Calculated properties

orthorhombic Zr2S3Se (Pmn21, No. 31), nanosheet, 2-layer by HSEsol → calculated smallest direct gap 1.533 eV
CdHg4SeTe4 (Imm2), (100) surface, 9.1 Å film by hybrid DFT (HSE06) → calculated smallest direct gap 1.248 eV
monoclinic Ca5MgS6 (C2/m, No. 12), (010) slab, 11.8 Å thick layer by TASK → calculated smallest direct gap 3.758 eV
monoclinic Ba2SrAl2As4 (C2/m, No. 12), (010) slab, 8.3 Å thick layer by hybrid DFT (HSE06) → calculated smallest direct gap 0.503 eV
orthorhombic ScOBr (Pmmn, No. 59) by SCAN+rVV10 → calculated smallest direct gap 3.893 eV
Cs2HOCl, film, in (010) orientation,, film thickness ~9 Å, plane indexed on the ordered lattice by HISS → calculated smallest direct gap 5.363 eV
monoclinic Hg2Zn2STe3 (Cm, No. 8), (010) slab, 10.8 Å thick layer by hybrid DFT (HSE06) → calculated smallest direct gap 1.660 eV
scheelite-type CsTcO4 (I41/a), (001) surface, 3.5 Å film by hybrid DFT (HSE06) (remark: doubtful) → calculated smallest direct gap 5.541 eV
rhombohedral CaTiO3 (R-3, No. 148), (10-11) slab, 17.4 Å thick layer by DFT (LDA) → calculated smallest direct gap 3.670 eV; vs expt.: bulk CaTiO3 (orthorhombic perovskite, Pnma): smallest direct gap = 3.5 eV (Gamma-Gamma, approximate)
monoclinic LuH2O2Cl (P21/m, No. 11), (010) slab, 6.9 Å thick layer by HSE12 → calculated smallest direct gap 6.390 eV
orthorhombic Al3As2Sb (Pmn21, No. 31), (100) slab, 12.4 Å thick layer by hybrid DFT (HSE06) → calculated smallest direct gap 1.619 eV
tetragonal SrBe2PAs (I4mm, No. 107), (100) slab, 3.7 Å thick layer by hybrid DFT (HSE06) (remark: doubtful: the cells may differ in a second way, such as a distortion that only some of them made, so their differences needn't come from the stated change) → calculated smallest direct gap 2.094 eV
tetragonal Mg5ZnO6 (P-4m2, No. 115), (110) slab, 11.9 Å thick layer by HSEsol → calculated smallest direct gap 3.588 eV
orthorhombic AgBi3O4Br2 (Amm2, No. 38) by vdW-DF3-opt1 → calculated smallest direct gap 1.538 eV
monoclinic W2SeTe3 (P21/m, No. 11), nanosheet, 2-layer by TASK → calculated smallest direct gap 1.269 eV
B4CO4, film, in (110) orientation,, film thickness ~12 Å, plane indexed on the ordered lattice by HISS → calculated smallest direct gap 7.237 eV
monoclinic PbSnSSe (P21/m, No. 11), (010) slab, 8.4 Å thick layer by TPSS → calculated smallest direct gap 1.409 eV
cubic Li2S, (110) slab, 10.1 Å thick layer by HSE06@PBE → calculated smallest direct gap 4.401 eV
InSb3STe5 (Cm), sheet, 3 layers by rVV10 → calculated smallest direct gap 0.297 eV
tetragonal Ga5PAs4 (I-4m2, No. 119), (100) slab, 4.0 Å thick layer by hybrid DFT (HSE06) → calculated smallest direct gap 2.269 eV; vs expt.: bulk Ga5PAs4 (alloy, F-43m): band gap = 1.62 eV (300 K)
orthorhombic Cd2Zn3S3Se2 (Imm2, No. 44), (100) slab, 4.0 Å thick layer by hybrid DFT (HSE06) → calculated smallest direct gap 3.219 eV
orthorhombic Mg3SSe2 (Immm, No. 71), (100) slab, 9.5 Å thick layer by BEEF-vdW → calculated smallest direct gap 1.058 eV
HgZn2SSe2 (Cm), (010) surface, 8.0 Å film by HISS → calculated smallest direct gap 2.707 eV
tetragonal Cs2CuAuI6 (I4/mmm, No. 139) by HISS → calculated smallest direct gap 1.892 eV
InGaTe2 (P-3m1) by MS-B86bl → calculated smallest direct gap 0.507 eV
orthorhombic In4AlP2Sb3 (Imm2, No. 44), (010) slab, 4.4 Å thick layer by HISS+SOC → calculated smallest direct gap 1.269 eV
orthorhombic GaAlSb2 (Pmn21, No. 31), (100) slab, 17.3 Å thick layer by HSEsol+SOC → calculated smallest direct gap 1.338 eV
trigonal In2S (P31m, No. 157), (10-10) slab, 5.7 Å thick layer by BEEF-vdW → calculated smallest direct gap 0.617 eV
trigonal InAlBP3 (P3m1, No. 156) by hybrid DFT (HSE06) → calculated smallest direct gap 0.893 eV
rhombohedral SbSeCl (R-3m, No. 166), nanosheet, 2-layer by HSE12+SOC → calculated smallest direct gap 2.271 eV, hole mass (harmonic mean over directions) 0.967 m_e
orthorhombic GaAl2PSb2 (Imm2, No. 44), (100) slab, 10.5 Å thick layer by DFT (LDA) → calculated smallest direct gap 0.958 eV
orthorhombic Cs2Sb (Pnma, No. 62), (100) slab, 16.0 Å thick layer by hybrid DFT (HSE06) → calculated smallest direct gap 0.320 eV